Computed values

We ran MACE-MPA-0 (machine-learned potential) on CdSc2O4 in P-42m and found that its incompressibility is 70 GPa. We ran PBEsol on Zr3Ta5N6 in C2/m and found that its incompressibility is 281 GPa. When MnCu2Ga in P4/mmm is calculated with MACE-MPA-0 (machine-learned potential) (remark: not the ground state), the incompressibility is 115 GPa. When La5Y3Sb8 in R-3m is calculated with PET-OMAD-S (machine-learned potential), the incompressibility is 54 GPa. We ran EAM (force field) on Ni2AgCu5 in C2/m and found that its incompressibility is 115 GPa. When Ca3Ag2In in P4/mmm is calculated with r2SCAN, the incompressibility is 40 GPa. We ran PET-OMat-S (machine-learned potential) on PdPt4Ni3 in I4/mmm and found that its incompressibility is 208 GPa. When TiSeS4 in P2/m (on the lattice of ZrSeS4) is calculated with HSE06+D3, the incompressibility is 20 GPa. When Sr3SnS in Pm-3m is calculated with GAM, the incompressibility is 28 GPa. When Sb2S2Se in R-3m is calculated with r2SCAN+D3(BJ), the incompressibility is 37 GPa. We ran PBEsol on RuIr3 in Pm-3m and found that its incompressibility is 381 GPa. As measured, Ir0.75Ru0.25 (alloy, Fm-3m) has a bulk modulus of 332 GPa (X-ray diffraction in a diamond anvil cell). We ran EAM (force field) on Ti3Co2Cu in P-3m1 and found that its incompressibility is 124 GPa. When Hf2NbMo3 in R-3m is calculated with PET-MAD-S 1.6 (machine-learned potential), the incompressibility is 170 GPa. We ran MACE-MPA-0 (machine-learned potential) on Ni12AlSi3 in P4/mmm and found that its incompressibility is 194 GPa. We ran PET-OMAD-S (machine-learned potential) on Au2CdGeSe2Te2 in Fmm2 and found that its incompressibility is 56 GPa. We ran PET-OMat-S (machine-learned potential) on Mg5ZnSe5Te in P3 and found that its incompressibility is 44 GPa.